DFT results

Crystal; Symmetry; Case; Functional; Atomic volume [Å^3/atom]; experiment
PdPt2; Immm; -; vdW-DF2; 17.2; -
NaBi; P4/mmm; -; revPBE; 30.1; -
HfSn3S8; C2/m; biaxially strained by +1.5% in the (100) plane; r²SCAN+D3(BJ); 23.3; -
B2 AlRu; -; -; DFT-PBEsol; 13.2; volume = 13.39 Å³/atom (diffraction)
GeSi3C; Cm; -; DFT-PBEsol; 16.1; -
NaTl3Li4S4; P-43m; -; DFT (LDA); 23.5; -
Ta3CrC2; P63/mmc; -; MACE-MPA-0 (machine-learned potential); 13.0; -
Mn2CoNi; P2/m; biaxially strained by -2.4% in the (001) plane; DFT-PBEsol; 9.8; -
EuPdGe2; Immm; -; PBE+U; 21.3; -
Fe2PtNi5; Pmm2; -; DFT-PBEsol; 11.3; -
YSc4InN6; P4mm; -; DFT-PBEsol; 12.0; -
elemental silver; -; at 6 gigapascals; EAM (force field); 16.3; Ag (Fm-3m) at ambient pressure: volume = 17.05 Å³/atom (293 K, diffraction)
orthorhombic magnesium silicon nitride; Pna21; -; PET-OMAD-S (machine-learned potential); 10.7; -
Pt3IrSi4; Cm; -1% strain applied along the [001] axis; DFT-r2SCAN; 14.8; -
MoCoB; Pnma; +1% biaxial strain in the (010) plane; PET-MAD-S 1.6 (machine-learned potential); 10.2; unstrained MoCoB (Pnma): volume = 10.39 Å³/atom (diffraction)
BAl2Sb3; I-4m2; -; DFT-PBEsol; 25.3; -
SnGe3; R3m; -1.5% uniaxial strain along [11-20]; DFT (LDA); 24.4; -
tetragonal potassium hexachlorostannate(IV); -; -3% strain applied along the [001] axis; DFT-PBE; 30.0; unstrained K2SnCl6 (P4/mnc): volume = 27.61 Å³/atom (diffraction)
Hf2ZrS5Se; P3m1; biaxially strained by -1.5% in the (0001) plane; PBE+D3(BJ); 21.5; -
MgGeSb2; Pna21; -; PET-OMat-S+D3(BJ) (machine-learned potential); 31.2; -
LuScTa2O8; P2; -; DFT-PBE; 12.3; -
HfTiO4; P4/nbm; -; PET-OMAD-S (machine-learned potential); 10.2; -
α-germanium monotelluride; -; +1.2% strain applied along the [0001] axis; DFT-PBE; 29.2; unstrained GeTe (Fm-3m): volume = 26.81 Å³/atom (diffraction)
HgZnSe2; P3m1; biaxially strained by +1% in the (0001) plane; PET-MAD-S 1.6 (machine-learned potential); 26.4; -